Ga5P2AsSb2 [R3m] | DFT-PBEsol (remark: without LO-TO splitting) | highest Γ-point phonon frequency: 353 1/cm
Mg4SrRb [F-43m] | DFT-r2SCAN | room-temperature resistivity: 30 micro-ohm cm
ScN (scandium(III) nitride) [P-6m2] | PET-OMAD-S (machine-learned potential) | cell volume per atom: 11 Å3/atom; vs experiment: ScN (Fm-3m): volume 10.94 Å³/atom (diffraction)
SnPb2Ba3S6 [C2] | DFT-PBEsol | ε(0): 62
AlGaAsSb [P3m1], at 6 GPa | DFT-r2SCAN | a-axis length: 4.053 Å | unit-cell parameter c: 6.706 Å | mass per unit volume: 5.107 g/cc | nearest-neighbor distance averaged over all atoms: 2.450 Å | shortest Al nearest-neighbour distance: 2.445 Å | d_max from Al to its first coordination shell: 2.608 Å
Al4Ru2Ti3Sc3 [I4/mmm] | DFT-PBEsol | bulk elastic modulus: 120 GPa
InNb2 [I4/mmm] | SevenNet-0 (machine-learned potential) | Hill-averaged shear modulus G_H: 27.15 GPa | isotropic Young's modulus in the Voigt–Reuss–Hill (VRH) scheme: 75.88 GPa | elastic modulus C11: 135.6 GPa | elastic modulus C12: 114.2 GPa | elastic modulus C13: 111.6 GPa | elastic modulus C33: 166.3 GPa
P4Te3 [R-3m] | DFT-HSE06 (remark: doubtful: it relaxed to a cell whose proportions differ from the given one's by over 8%) | formation enthalpy: 0.3 eV/atom
Zn3Mg3S2Te3Se [Cm], +2% uniaxial strain along [010] | DFT-r2SCAN | theoretical E_g^dir: 2.123 eV
YInSc2N4 [Cmmm] | DFT-PBEsol (remark: doubtful) | ε(0): 105
Zn2P [C2/m] | DFT-HSE06 | DOS within ~0.4 eV of E_F: 0.272 states/eV per atom
L11 PtCu [R-3m], at 9 GPa | DFT-r2SCAN | (V − V_0)/V_0: -3.683 %
Sr2AlTaO6 (strontium aluminum tantalate) [C2/m] | MACE-MPA-0 (machine-learned potential) | formation enthalpy: -3.2 eV/atom
CuPt2Ti [I4/mmm] | DFT-HSE06 (remark: without LO-TO splitting) | highest Γ-point phonon frequency: 243 1/cm
AlB2-type hafnium diboride [P6/mmm], +3% uniaxial strain along [11-20], other dimensions held | DFT-r2SCAN | lowest zone-center optical phonon frequency (negative if imaginary): 418.4 1/cm
W2BiAuO8 [P-1] | PET-MAD-S 1.6+D3(BJ) (machine-learned potential) | Hill-averaged shear modulus G_H: 38.93 GPa | isotropic Young's modulus in the Voigt–Reuss–Hill (VRH) scheme: 102.5 GPa | ν (Hill average): 0.317 | longitudinal acoustic velocity (polycrystalline average): 3.994 km s⁻¹ | transverse wave speed c_T in a polycrystalline solid: 2.068 km s⁻¹ | Debye temperature derived from elastic moduli: 288.0 K